Relaxed structures from a DFT study of Bi on Sr's site in SrTiO3 (Pm-3m)

They can include metastable forms and reference structures, such as a clean host or a free molecule. Learned potentials proposed many of the starting structures, and made any amorphous part.

A periodic cell (BiO36Sr11Ti12, charge +1), relaxed in r2SCAN with forces of up to 0.18 eV/Å left:
60
Lattice="3.9067 7.8133 3.9067 3.9067 3.9067 -7.8133 -3.9067 7.8133 -3.9067" pbc="T T T"
Ti 1.917 9.805 -9.791
Ti 1.913 13.645 -9.801
O 0.034 9.658 -9.656
O 1.893 11.739 -9.599
O 1.945 6.004 -7.789
O 2.039 9.662 -7.782
Sr -0.028 11.72 -7.846
O 1.934 13.803 -7.79
Sr 3.881 15.616 -7.836
O 2.151 3.932 -6.034
O -1.767 7.841 -5.95
Ti 1.945 5.882 -5.888
O 3.938 6.034 -5.859
Ti -1.966 9.747 -5.853
Ti 5.798 9.703 -5.918
Ti 1.915 9.765 -5.892
O 0.019 9.913 -5.912
O 2.087 11.739 -5.941
Ti 1.909 13.657 -5.902
Ti 5.814 13.737 -5.901
O 3.929 13.786 -5.871
O 3.936 9.672 -5.771
O 0.009 13.576 -5.819
O 1.871 15.656 -5.75
O 1.855 7.831 -5.719
O 5.813 11.737 -5.606
Bi 7.502 11.588 -4.126
O 1.891 2.101 -3.888
O 1.999 5.739 -3.899
O -1.996 5.996 -3.877
Sr -0.025 7.812 -3.92
Sr 3.88 7.806 -3.902
O -1.854 9.7 -3.878
O 6.028 9.729 -3.882
O 1.907 9.895 -3.887
Sr -0.011 11.708 -3.943
Sr 3.848 11.72 -3.913
O 1.976 13.595 -3.883
Sr 3.904 15.628 -3.914
O -1.797 3.911 -2.047
Ti 1.913 5.846 -1.994
O 0.02 5.989 -1.986
O 2.082 7.829 -2.048
Ti 1.913 9.756 -1.99
O 3.936 9.91 -2.009
O -1.786 11.752 -2.026
Ti 1.967 13.672 -1.982
O 0.024 9.672 -1.881
Ti 5.826 9.75 -1.923
O 3.93 13.553 -1.905
O 0.023 13.92 -1.926
O 1.841 3.92 -1.816
O 1.845 11.752 -1.821
Sr -0.03 3.891 -0.033
O 1.931 6.011 0.033
Sr -0.028 7.818 -0.034
Sr 3.893 7.808 -0.041
O 2.027 9.649 0.035
Sr 3.888 11.73 -0.026
O 3.93 9.575 2.072

A periodic cell (BiO36Sr11Ti12, charge +1), relaxed in r2SCAN with forces of up to 0.19 eV/Å left:
60
Lattice="3.9067 7.8133 3.9067 3.9067 3.9067 -7.8133 -3.9067 7.8133 -3.9067" pbc="T T T"
O -0.024 9.944 -9.763
O 2.013 9.894 -7.86
O 1.844 13.513 -7.864
Sr -0.005 11.689 -7.807
O 3.877 5.694 -6.018
O 2.025 7.797 -6.008
O -0.035 9.638 -5.963
O 3.872 13.57 -5.989
O 2.028 15.621 -6.038
Ti 1.973 5.815 -5.871
Ti -1.944 9.758 -5.853
Ti 1.987 13.646 -5.89
O -0.049 5.956 -5.781
O 5.724 7.792 -5.762
Ti 1.974 9.735 -5.835
O 3.881 9.839 -5.8
O 1.84 11.711 -5.773
O 5.719 15.634 -5.802
O 5.982 9.904 -3.954
O 2.033 5.957 -3.945
Sr 0.039 7.787 -3.922
Sr 3.899 7.789 -3.913
O 1.853 9.647 -3.939
O -1.899 9.918 -3.949
Sr 0.011 11.698 -3.934
Sr 3.939 11.678 -3.919
O 5.706 13.582 -3.945
O 2.02 13.815 -3.934
Sr 3.93 15.601 -3.915
O 1.878 17.413 -3.95
Bi -3.643 7.566 -3.75
O -1.944 7.805 -2.236
O 2.014 3.889 -2.12
O -0.036 5.766 -2.105
O 3.893 9.654 -2.079
O 2.018 11.711 -2.091
O -0.039 13.56 -2.114
Ti 1.988 5.835 -1.96
Ti -1.933 9.786 -1.962
Ti 1.982 13.62 -2.017
O -0.04 2.067 -1.94
Ti -1.897 5.777 -1.908
O 3.888 5.933 -1.897
O 1.848 7.793 -1.881
Ti 1.963 9.726 -1.939
Ti 5.841 9.736 -1.946
O -0.031 9.819 -1.912
O 5.695 11.707 -1.868
O 1.754 15.615 -1.773
Sr 0.016 3.855 0.011
O 1.828 5.717 -0.045
Sr 0.026 7.788 0
Sr 3.909 7.786 0.01
O 2.005 9.868 -0.047
Sr 0.009 11.668 -0.009
Sr 3.916 11.686 -0.008
O 1.719 13.597 -0.042
O 1.986 7.808 1.767
Ti 1.98 5.851 1.937
Ti 1.986 9.705 1.975

A periodic cell (BiO36Sr11Ti12, charge +1), relaxed in r2SCAN with forces of up to 0.15 eV/Å left:
60
Lattice="3.9067 7.8133 3.9067 3.9067 3.9067 -7.8133 -3.9067 7.8133 -3.9067" pbc="T T T"
O 0.002 9.737 -9.704
O 1.988 11.72 -9.682
Sr 0 11.732 -7.891
O 1.934 5.902 -7.793
O 1.969 9.725 -7.801
O 1.965 13.716 -7.806
Ti 1.998 5.846 -5.92
O -0.004 5.888 -5.853
O -0.01 9.733 -5.875
Ti -1.921 9.813 -5.922
Ti 1.946 9.755 -5.913
O 3.922 9.8 -5.858
O 1.936 11.717 -5.878
O 3.915 13.642 -5.856
Ti 1.91 13.67 -5.922
O 1.931 3.911 -5.828
O 3.921 5.892 -5.824
O -2.036 7.812 -5.774
O 1.975 7.82 -5.803
O 1.956 15.622 -5.816
O 5.946 11.721 -5.73
Sr -0.001 7.807 -3.952
Sr 0.008 11.707 -3.957
Sr 3.92 11.707 -3.958
Sr 3.906 15.627 -3.957
O 1.941 5.834 -3.894
O -1.937 5.875 -3.883
Sr 3.896 7.806 -3.938
O 5.866 9.739 -3.891
O -1.918 9.755 -3.886
O 1.945 9.811 -3.905
O 1.943 13.661 -3.889
O -1.921 3.895 -1.962
Ti -1.984 5.891 -2.005
Ti 1.917 5.87 -2.014
O 3.902 5.853 -1.961
O 1.958 7.815 -1.978
Ti -1.952 9.736 -2.012
Ti 1.949 9.751 -2.009
O 3.903 9.774 -1.964
Ti 5.864 9.777 -2.015
O -1.911 11.733 -1.969
Ti 2.013 13.625 -2.014
O 1.933 3.899 -1.906
O 0.006 5.863 -1.927
O 0.011 9.764 -1.928
O 1.934 11.728 -1.904
O 0.007 13.755 -1.856
O 0.003 1.872 -1.838
Sr -0.025 3.891 -0.053
Sr 3.905 7.817 -0.1
Sr -0.024 11.73 -0.05
Sr 3.908 11.731 -0.054
O 1.991 5.912 0.015
Sr -0.027 7.814 -0.05
O 1.989 9.722 0.017
O 5.819 9.771 0.027
Ti 1.909 5.806 1.883
Ti 1.892 9.816 1.889
Bi 3.906 7.8 3.448

A periodic cell (BiO78Sr25Ti26, charge +1), relaxed in r2SCAN with forces of up to 0.12 eV/Å left:
130
Lattice="11.72 3.9067 0 0 11.72 -3.9067 3.9067 0 11.72" pbc="T T T"
O 0.022 6.005 -1.963
O 2.094 7.835 -2.003
Ti 1.939 9.789 -1.978
Ti 5.857 9.781 -1.952
Ti 9.769 9.805 -1.951
O 3.945 9.881 -1.971
O 5.997 11.741 -2.004
O 7.858 13.803 -2.015
O 5.79 7.829 -1.869
O 7.849 9.671 -1.916
O 9.688 11.753 -1.864
O 11.759 13.588 -1.855
Ti 9.757 13.684 -1.905
O 1.933 11.749 -1.811
O 2.078 1.946 0.025
O 5.831 2.051 0.01
Sr 3.908 3.924 0.013
Sr 7.771 3.927 0.015
O 5.915 5.814 0.009
O 1.955 5.961 0.017
O 9.794 5.983 0.018
Sr 3.921 7.828 -0.003
Sr 7.816 7.842 0.009
Sr 11.734 7.827 0.01
O 2.034 9.698 0.025
O 9.815 9.704 0.008
O 5.865 9.855 0.015
Sr 3.927 11.733 -0.006
Sr 7.817 11.738 0.026
Sr 11.749 11.73 0.017
O 9.734 13.817 0.004
O 9.936 3.935 1.815
Ti 1.936 1.939 1.927
O 2.081 3.942 1.904
Ti 9.779 5.894 1.945
O 3.936 5.983 1.941
O 5.982 7.839 1.904
Ti 1.972 9.768 1.912
O 7.836 9.881 1.945
O 2.077 11.748 1.88
O 9.879 11.751 1.865
O 11.745 13.802 1.92
O 3.95 1.893 2.032
Ti 5.853 1.969 1.967
O 5.805 3.934 2.034
O 7.847 5.788 1.986
Ti 1.974 5.856 1.961
Ti 5.878 5.878 1.955
O 11.76 6.012 1.969
O 9.7 7.84 2.049
O 3.934 9.701 2.01
O 11.743 9.708 1.992
Ti 5.876 9.786 1.953
Ti 9.782 9.792 1.953
O 5.797 11.747 2.027
O 7.842 13.61 2.029
Ti 9.784 13.702 1.983
O 1.888 7.846 2.07
O 5.954 1.917 3.922
O 1.951 2.081 3.935
Sr 3.924 3.914 3.897
Sr 7.813 3.939 3.924
Sr 11.733 3.926 3.886
O 2.005 5.805 3.932
O 9.815 5.776 3.912
O 5.862 5.951 3.917
Sr 3.939 7.808 3.883
Sr 7.84 7.836 3.91
Sr 11.745 7.83 3.901
O 5.897 9.733 3.93
O 9.763 9.884 3.915
Sr 3.928 11.742 3.876
Sr 7.84 11.745 3.905
Sr 11.722 11.714 3.888
O 9.859 13.612 3.92
O 13.666 13.826 3.941
O 3.934 2.085 5.836
O 5.987 3.937 5.815
Ti 13.694 5.853 5.826
O 7.833 6.006 5.844
O 9.91 7.841 5.78
O 11.749 9.921 5.847
O 6.071 11.751 5.81
O 13.848 11.762 5.797
Ti 13.628 13.615 5.798
Ti 5.879 1.979 5.874
O 3.929 5.771 5.899
O 11.745 5.784 5.912
Ti 5.877 5.891 5.864
Ti 9.787 5.884 5.856
O 5.74 7.854 5.928
O 7.838 9.661 5.905
Ti 13.7 9.74 5.867
Ti 5.913 9.795 5.852
Ti 9.8 9.789 5.862
O 3.941 10.036 5.896
O 9.673 11.746 5.95
O 11.761 13.586 5.946
Ti 9.739 13.694 5.876
O 9.689 3.936 5.969
O 13.59 7.841 5.987
Bi 15.312 15.51 7.598
O 5.823 2.042 7.836
Sr 3.941 3.937 7.798
Sr 7.809 3.94 7.823
Sr 11.717 3.935 7.795
O 5.91 5.828 7.825
O 13.747 5.767 7.849
O 9.76 5.968 7.826
Sr 3.929 7.825 7.82
Sr 7.826 7.833 7.823
Sr 11.715 7.839 7.81
O 9.829 9.716 7.821
O 5.855 9.858 7.837
O 13.673 9.891 7.83
Sr 7.811 11.735 7.832
Sr 11.714 11.726 7.833
O 13.857 13.674 7.831
O 7.846 2.114 9.716
O 9.919 3.929 9.7
Ti 13.649 5.941 9.733
O 13.847 7.83 9.688
Ti 5.86 1.955 9.78
O 5.746 3.925 9.843
O 7.838 5.762 9.807
Ti 5.854 5.88 9.776
Ti 9.754 5.873 9.767
O 11.76 5.986 9.753
O 3.943 1.776 9.873
O 13.632 3.937 10.003

A periodic cell (BiO36Sr11Ti12, charge +1), relaxed in r2SCAN with forces of up to 0.15 eV/Å left:
60
Lattice="3.9067 7.8133 3.9067 3.9067 3.9067 -7.8133 -3.9067 7.8133 -3.9067" pbc="T T T"
Ti 1.902 9.799 -9.799
Ti 1.895 13.644 -9.767
O 1.95 7.802 -9.735
O 0.024 9.776 -9.742
O 2.06 5.779 -7.811
Sr 3.854 7.798 -7.838
O 1.989 9.769 -7.807
Sr -0.046 11.715 -7.817
Sr 3.858 11.721 -7.841
O 1.969 13.67 -7.802
Sr 3.857 15.639 -7.838
O 2.047 3.906 -5.942
O -1.916 7.818 -5.883
O 1.994 7.806 -5.879
O 0.012 9.748 -5.881
Ti 5.79 9.712 -5.904
Ti 1.894 9.778 -5.898
O 1.934 11.723 -5.855
Ti 1.897 13.659 -5.866
O 1.998 15.636 -5.88
Ti 1.891 5.908 -5.828
O 3.928 5.856 -5.834
O 5.849 7.828 -5.818
Ti -2.011 9.753 -5.816
O 3.921 9.813 -5.814
O 3.923 13.636 -5.833
O 1.952 1.983 -3.912
O -1.898 5.828 -3.905
O 1.947 5.826 -3.916
Sr -0.075 7.825 -3.907
Sr 3.856 7.801 -3.899
O -1.909 9.798 -3.893
O 1.938 9.76 -3.911
O 5.965 9.849 -3.9
Sr -0.03 11.714 -3.918
Sr 3.807 11.724 -3.909
Bi 7.354 11.715 -3.912
O 1.95 13.681 -3.91
Sr 3.854 15.638 -3.907
O 0.021 1.988 -1.963
Ti 1.902 5.848 -1.961
O 3.908 5.901 -1.952
O 1.94 7.811 -1.971
Ti 1.893 9.763 -1.999
O 3.924 9.762 -1.972
O 1.991 11.716 -1.951
O 0.015 13.652 -1.956
Ti 1.892 13.683 -1.95
O 3.933 13.673 -1.985
O 2.003 3.914 -1.931
O 0.012 5.826 -1.947
O -1.875 7.814 -1.917
Ti 5.801 9.72 -1.895
O 0.007 9.805 -1.933
O 1.946 5.894 0.016
Sr 3.855 7.801 0.013
O 1.965 9.735 0.009
Sr 3.858 11.719 -0.001
Ti 1.89 9.818 1.89
O 2.077 7.815 2.041

A periodic cell (BiO78Sr25Ti26, charge +1), relaxed in r2SCAN with forces of up to 0.13 eV/Å left:
130
Lattice="11.72 3.9067 0 0 11.72 -3.9067 3.9067 0 11.72" pbc="T T T"
Ti 1.907 9.777 -1.984
Ti 5.818 9.766 -1.951
O 7.801 9.775 -1.954
Ti 9.734 9.769 -1.953
O 5.853 11.721 -1.957
O 9.75 11.732 -1.987
O 7.813 13.696 -1.982
O 1.932 7.811 -1.945
O 3.899 9.75 -1.946
O 11.695 9.76 -1.946
O 1.981 11.72 -1.911
Ti 9.707 13.632 -1.898
O 11.718 13.663 -1.932
O 1.975 1.986 0.004
O 5.833 1.951 0
Sr 3.863 3.906 0.001
Sr 7.714 3.901 0.003
Bi 11.238 3.899 0.001
O 9.861 5.768 0.004
O 1.941 5.864 0.008
O 5.831 5.859 0.001
Sr 3.874 7.819 -0.006
Sr 7.757 7.839 0.006
Sr 11.698 7.813 0.001
O 1.944 9.753 0.007
O 5.845 9.761 0.003
O 9.744 9.792 -0.005
Sr 3.889 11.711 -0.003
Sr 7.755 11.713 0.022
Sr 11.715 11.71 0.005
O 9.738 13.702 -0.009
Ti 1.901 1.93 1.929
O 9.849 3.91 1.869
O 7.811 5.837 1.922
O 9.743 7.807 1.914
Ti 1.929 9.757 1.913
O 9.748 11.727 1.942
O 11.698 13.673 1.944
O 3.897 1.96 1.967
Ti 5.799 1.951 1.963
O 1.943 3.912 1.97
O 5.844 3.909 1.953
Ti 1.922 5.847 1.956
O 3.889 5.867 1.966
Ti 5.812 5.862 1.96
Ti 9.709 5.92 2.009
O 11.718 5.878 1.98
O 1.926 7.815 1.979
O 5.856 7.809 1.953
O 3.885 9.758 1.967
Ti 5.83 9.769 1.967
O 7.797 9.766 1.951
Ti 9.737 9.801 1.951
O 11.698 9.762 1.951
O 5.843 11.719 1.956
Ti 9.743 13.689 1.986
O 1.943 1.963 3.915
O 5.859 1.951 3.905
Sr 3.881 3.9 3.905
Sr 7.756 3.907 3.937
Sr 11.695 3.904 3.893
O 9.734 5.83 3.898
O 5.862 5.862 3.902
Sr 3.892 7.803 3.897
Sr 7.767 7.844 3.934
Sr 11.704 7.825 3.915
O 5.849 9.758 3.906
O 9.755 9.759 3.895
O 13.648 9.774 3.92
Sr 3.884 11.716 3.904
Sr 7.776 11.72 3.917
Sr 11.682 11.698 3.897
O 9.772 13.672 3.908
O 13.639 13.699 3.921
O 5.838 3.908 5.85
Ti 13.652 5.84 5.819
O 11.7 5.86 5.85
O 9.75 7.806 5.844
O 3.904 9.745 5.846
O 5.871 11.724 5.832
Ti 13.618 13.615 5.803
O 3.885 1.951 5.87
Ti 5.835 1.956 5.875
O 7.801 1.956 5.869
O 9.755 3.907 5.87
O 13.652 3.905 5.858
O 3.886 5.873 5.852
Ti 5.837 5.873 5.865
O 7.8 5.853 5.87
Ti 9.743 5.865 5.89
O 5.856 7.811 5.851
O 13.658 7.807 5.881
Ti 13.649 9.731 5.863
Ti 5.814 9.787 5.873
O 7.806 9.771 5.852
Ti 9.728 9.767 5.859
O 11.705 9.76 5.866
O 9.773 11.722 5.852
O 13.641 11.727 5.904
Ti 9.711 13.673 5.875
O 11.72 13.706 5.893
O 5.849 1.964 7.811
Sr 3.909 3.917 7.8
Sr 7.768 3.908 7.83
Sr 11.682 3.905 7.801
O 13.639 5.835 7.828
O 5.836 5.864 7.814
O 9.771 5.863 7.818
Sr 3.887 7.816 7.81
Sr 7.78 7.821 7.816
Sr 11.674 7.829 7.796
O 5.881 9.739 7.815
O 13.659 9.746 7.824
O 9.751 9.763 7.81
Sr 7.757 11.714 7.814
Sr 11.661 11.7 7.812
O 13.764 13.768 7.816
O 3.903 1.982 9.747
Ti 13.619 5.907 9.713
Ti 5.808 1.942 9.782
O 7.806 1.95 9.756
O 5.857 3.913 9.768
O 9.745 3.909 9.761
O 11.719 5.827 9.804
Ti 5.827 5.862 9.768
O 7.801 5.874 9.76
Ti 9.72 5.861 9.781
O 9.781 7.807 9.767
O 13.639 7.805 9.805
O 13.771 3.908 9.856

A periodic cell (BiO36Sr11Ti12, charge +1), relaxed in r2SCAN with forces of up to 0.12 eV/Å left:
60
Lattice="3.9067 7.8133 3.9067 3.9067 3.9067 -7.8133 -3.9067 7.8133 -3.9067" pbc="T T T"
Bi 0.23 12.003 -11.486
Sr 0.019 7.821 -7.788
O 1.936 9.817 -7.827
Sr 0.034 11.747 -7.777
O 1.926 13.638 -7.83
O 3.895 5.797 -5.956
O 1.94 7.807 -5.907
O 3.897 9.749 -5.881
Ti -1.906 9.802 -5.899
O 3.901 13.702 -5.874
O 1.917 15.624 -5.889
O 3.896 17.545 -5.875
Ti 1.913 5.897 -5.811
O -0.012 9.779 -5.835
Ti 2.003 9.798 -5.812
O 1.959 11.722 -5.845
O -0.004 13.645 -5.85
Ti 1.992 13.7 -5.798
Ti 5.894 13.66 -5.824
Sr 0.024 3.914 -3.886
O 1.978 5.872 -3.919
Sr 0.035 7.84 -3.872
Sr 3.923 7.845 -3.858
O -2.05 9.703 -3.918
O 1.964 9.738 -3.911
O 5.815 9.74 -3.924
Sr 3.94 11.74 -3.872
Sr 0.048 11.751 -3.89
O 5.854 13.63 -3.919
O 1.964 13.698 -3.909
O 1.959 17.562 -3.911
O -2.071 7.81 -2.072
O 1.907 3.901 -1.967
O -0.014 5.91 -1.97
O -0.016 9.732 -1.981
Ti 5.914 9.788 -1.967
O 1.925 11.717 -1.99
O 5.881 11.71 -1.966
O -0.017 13.646 -1.998
O -1.936 3.907 -1.936
Ti -1.901 5.827 -1.901
Ti 2.001 5.891 -1.902
O 1.968 7.816 -1.948
Ti -1.87 9.85 -1.87
Ti 2.015 9.793 -1.913
O 3.904 9.791 -1.942
Ti 1.939 13.694 -1.898
O 3.903 13.656 -1.949
O 1.941 15.617 -1.935
Sr 0.037 3.943 0.038
O 1.934 5.842 -0.01
Sr 0.043 7.826 0.044
Sr 3.941 7.833 0.034
O 1.939 9.796 -0.006
O 1.94 13.637 -0.01
Sr 0.05 11.756 0.05
O 1.93 3.894 1.929
O 1.885 7.805 1.885
O 3.895 9.723 1.945
Ti 1.994 5.911 1.995

A periodic cell (BiO36Sr11Ti12, charge +1), relaxed in HSE06 with forces of up to 0.14 eV/Å left:
60
Lattice="3.9067 7.8133 3.9067 3.9067 3.9067 -7.8133 -3.9067 7.8133 -3.9067" pbc="T T T"
Ti 1.891 9.813 -9.822
Ti 1.901 13.632 -9.817
O 0.046 9.699 -9.663
O 1.938 11.748 -9.628
Sr 3.864 15.622 -7.851
O 1.959 5.972 -7.773
O 2.043 9.701 -7.775
Sr -0.042 11.715 -7.845
O 1.948 13.766 -7.775
O 2.107 3.936 -5.958
Ti 1.942 5.865 -5.908
O -1.788 7.85 -5.906
Ti -1.994 9.726 -5.855
Ti 5.778 9.685 -5.94
Ti 1.896 9.751 -5.919
O 0.034 9.886 -5.899
O 2.066 11.743 -5.896
Ti 1.899 13.647 -5.916
O 3.946 13.766 -5.868
O 3.954 6.005 -5.847
O 1.887 7.828 -5.753
O 3.949 9.701 -5.771
O 0.032 13.616 -5.811
O 1.901 15.665 -5.787
O 5.853 11.743 -5.633
Bi 7.469 11.552 -4.134
Sr -0.015 11.698 -3.955
O 1.911 2.064 -3.897
O 1.997 5.786 -3.884
O -1.949 5.943 -3.864
Sr -0.029 7.806 -3.935
Sr 3.852 7.791 -3.911
O -1.845 9.758 -3.872
O 6.035 9.786 -3.88
O 1.921 9.86 -3.877
Sr 3.842 11.714 -3.925
O 1.978 13.636 -3.864
Sr 3.88 15.635 -3.921
O -1.827 3.909 -1.999
Ti 1.897 5.83 -2.009
O 0.035 5.956 -1.96
O 2.056 7.838 -2.007
Ti 1.893 9.742 -2.008
O 3.947 9.88 -1.995
O -1.81 11.763 -1.985
Ti 1.975 13.655 -1.999
O 0.041 1.827 -1.86
O 0.042 9.708 -1.874
Ti 5.796 9.739 -1.916
O 1.874 11.762 -1.853
O 3.934 13.595 -1.906
O 0.035 13.902 -1.891
O 1.886 3.926 -1.849
Sr -0.044 3.887 -0.054
O 1.95 5.974 0.045
Sr -0.037 7.812 -0.041
Sr 3.876 7.797 -0.044
O 2.022 9.688 0.045
Sr 3.876 11.73 -0.029
Ti 1.894 9.844 1.893

A periodic cell (BiO36Sr11Ti12, charge +1), relaxed in DD-RSH-CAM with forces of up to 0.15 eV/Å left:
60
Lattice="3.9067 7.8133 3.9067 3.9067 3.9067 -7.8133 -3.9067 7.8133 -3.9067" pbc="T T T"
Ti 1.9 9.811 -9.819
Ti 1.898 13.631 -9.816
O 0.049 9.727 -9.687
O 1.965 11.746 -9.659
O 1.974 5.93 -7.777
O 2.024 9.733 -7.774
Sr -0.038 11.716 -7.843
O 1.961 13.737 -7.777
Sr 3.87 15.619 -7.847
O 2.069 3.936 -5.922
Ti 1.947 5.863 -5.906
O -1.815 7.851 -5.883
Ti 5.774 9.683 -5.941
Ti 1.899 9.754 -5.913
O 0.034 9.855 -5.883
O 2.037 11.746 -5.873
Ti 1.902 13.652 -5.913
O 3.943 13.741 -5.855
Ti 5.799 13.753 -5.918
O 0.025 5.806 -5.829
O 3.948 5.98 -5.829
O 1.911 7.83 -5.788
Ti -1.997 9.732 -5.842
O 3.95 9.725 -5.791
O 0.029 13.643 -5.825
O 1.921 15.667 -5.813
O 5.888 11.744 -5.666
Bi 7.447 11.522 -4.158
Sr -0.01 11.692 -3.959
O 1.934 2.028 -3.895
O 1.986 5.821 -3.885
O -1.925 5.914 -3.865
Sr -0.024 7.808 -3.932
Sr 3.847 7.789 -3.91
O -1.859 9.784 -3.872
O 1.936 9.833 -3.875
O 6.017 9.824 -3.876
Sr 3.839 11.714 -3.93
O 1.969 13.661 -3.865
Sr 3.883 15.637 -3.922
O -1.856 3.908 -1.97
Ti 1.9 5.832 -2.008
O 2.033 7.837 -1.98
Ti 1.893 9.744 -2.003
O 3.947 9.853 -1.977
O -1.838 11.765 -1.954
Ti 1.983 13.663 -1.993
O 0.039 1.869 -1.889
O 1.916 3.929 -1.881
O 0.036 5.928 -1.943
O 0.035 9.734 -1.892
Ti 5.804 9.744 -1.9
O 1.9 11.761 -1.885
O 0.033 13.875 -1.868
Sr -0.046 3.88 -0.057
O 1.964 5.942 0.047
Sr -0.042 7.819 -0.047
Sr 3.876 7.797 -0.039
O 2.006 9.718 0.043
Sr 3.881 11.734 -0.021
